Computed values

Compound & Symmetry & Case & Functional & Net moment [μB/atom] & expt. \\
\hline
L10 NiFe & P4/mmm & +1.5% biaxial strain in the (001) plane, other dimensions held & AM05 & 1.64 & unstrained Fe0.5Ni0.5 (alloy, Fm-3m): saturation moment per atom 1.69 μB (experimental value quoted from Swartzendruber et al.) \\